Calculated properties

crystal	symmetry	case	theory	remark	result	experiment
monoclinic hafnium(IV) chloride	P2/c	-	PBE+D3(BJ)	-	effective mass of electrons 2.63 m_e	-
hexagonal zirconium(III) nitride	P63/mmc	fixed NbN cell	PET-MAD-S 1.6 (machine-learned potential)	without LO-TO splitting	highest optical phonon frequency at Γ 708 cm^-1	-
trigonal Ge2Pb	P-3m1	-	PBE	-	N(E) within ~0.2 eV of E_F 0.169 states/eV per atom	-
rhombohedral InO2Ta	R-3m	-	PBEsol	-	N(E) within ~0.2 eV of E_F 0.436 states/eV per atom; Fermi-surface average of v_F 6.124 10⁵ m/s	-
hexagonal MoSeTe	P-6m2	-	SevenNet-l3i5+D3(BJ) (machine-learned potential)	-	bulk elastic modulus 46 GPa	-
trigonal magnesium germanium nitride	P3m1	biaxially strained by -2% in the (0001) plane	PBEsol	-	energy relative to the unstrained structure 10.21 meV/atom; average in-plane normal stress (+ tensile, − compressive) -6.923 GPa	-
ReS4Ti	-	isolated sheet	PBE	-	WF 5.81 eV	-
PbCdTe2	R-3m	-	TPSS	-	E_form -0.34 eV atom⁻¹	-
monoclinic O4TaTi	P21/c	-	MACE-MPA-0 (machine-learned potential)	-	wavenumber of the lowest-lying optical phonon at the Brillouin zone centre (negative if imaginary) -114.8 cm^-1	-
Ruddlesden-Popper O4Sr2Zr	I4/mmm	-	LDA	-	volume 14.8 A^3/atom	-
t-zirconium(IV) oxide	-	(110)-plane biaxial strain: +3%, cell clamped out of plane	GW (G0W0 from PBE)	-	computed band gap 5.35 eV	unstrained ZrO2 (tetragonal, P42/nmc): band gap = 5.8 eV
trigonal Al7Rh3TaW	P312	-	LDA	doubtful: it includes the strain energy of another functional's geometry	E_form -0.34 eV atom⁻¹	-
monoclinic AlNa2O4V	C2/m	AFM, alternating (001) planes	HSE03	-	computed band gap 2.50 eV	-
orthorhombic Al8Cu2IrNi5	Cmmm	+2.4% [100] uniaxial strain	PBEsol	-	volume 12.3 A^3/atom	-
tetragonal MoO9W2	P4/mmm	-	PBE	-	lattice parameter a 3.830 Å; length of lattice vector c 11.49 Å; crystallographic density D_x 5.988 g/cm^3; mean nearest-neighbour distance 1.914 Å; smallest first-neighbour distance of oxygen 1.909 Å; first-shell O bond distance (max.) 1.919 Å	-
In2S3Sb2SeTe2	-	isolated sheet	PBEsol	doubtful	EA 4.12 eV	-
hexagonal C2NbSi	P63mc	-	MACE-MPA-0 (machine-learned potential)	-	elastic stiffness constant C44 42.95 GPa; Voigt-Reuss-Hill Poisson ratio ν_VRH 0.323; polycrystalline P-wave velocity 6.355 km/s; transverse acoustic velocity v_T in polycrystalline form 3.250 km/s; elastic Debye temperature θ_D 463.8 K	-
orthorhombic Br2Cd3Cl2F2	Fmmm	+1% [001] uniaxial strain	PBE	doubtful	orientationally averaged effective hole mass (harmonic average) 2.857 m_e	-
AuCl2CuO4	-	isolated sheet	PBEsol	-	ionization energy 6.53 eV	-
L10 FeNi	P4/mmm	Cmmm starting structure	PBEsol	-	net spin moment 1.62 μ_B/atom	Fe0.5Ni0.5 (alloy, Fm-3m): saturation moment per atom = 1.65 μB (magnetisation)
SbTaCl8	P2/m	-	PBE+D3(BJ)	-	crystallographic density D_x 3.614 g/cm^3; mean nearest-neighbour distance 2.400 Å; lattice parameter a 5.886 Å; b-axis lattice constant 7.236 Å; length of lattice vector c 6.336 Å; lattice angle β of the conventional cell 93.16 °	-
tetragonal Al5CuTa2	P4/mmm	fixed Mo2CuAl5 cell	PBE	-	mean nearest-neighbour distance 2.672 Å; average distance from the Ta site to its 12 nearest neighbors 2.760 Å	-
tetragonal FeNi6Pt	P4/mmm	+2.25% shear deformation between [100] and [001]	PBEsol	-	mean nearest-neighbour distance 2.448 Å; smallest first-neighbour distance of nickel 2.425 Å; first-shell Ni bond distance (max.) 2.595 Å	-
tetragonal As4MnNa7	P-42m	under an applied pressure of 1 GPa	PBE	doubtful	N(E) within ~0.4 eV of E_F 0.390 states/eV per atom; spin polarization near E_F 63.27 %	-
orthorhombic Ge3NiPr	Cmmm	-	PBE	-	volume 19.3 A^3/atom	-
2H-WSSe	P63mc	-1% biaxial strain in the (0001) plane	GFN1-xTB (tight binding)	doubtful: it relaxed to a cell whose proportions differ from the given one's by over 8%	volume 17.5 A^3/atom	-
h-magnesium monoxide	-	under an applied pressure of 16 GPa	r2SCAN	without LO-TO splitting	highest optical phonon frequency at Γ 626 cm^-1	MgO (rocksalt, Fm-3m) at ambient pressure: highest zone-centre phonon = 401 cm⁻¹ (powder, IR absorption)
trigonal AsIn2Sb	P3m1	-	PBEsol	without LO-TO splitting	highest optical phonon frequency at Γ 202 cm^-1	-
rock-salt vanadium(IV) carbide	Fm-3m	under an applied pressure of 15 GPa	GFN1-xTB (tight binding)	without LO-TO splitting	highest optical phonon frequency at Γ 494 cm^-1	-
tetragonal SeTe2Zn3	I-4m2	ordered variant in I-4m2	PBEsol	-	volume 25.9 A^3/atom	-
tetragonal AuCuO8Re2	I-4	-	PBEsol	-	E_form -1.09 eV atom⁻¹	-
Ruddlesden-Popper distrontium titanate	I4/mmm	(110)-plane biaxial strain: +2%, cell clamped out of plane	LAK	doubtful	effective mass of electrons 0.72 m_e	-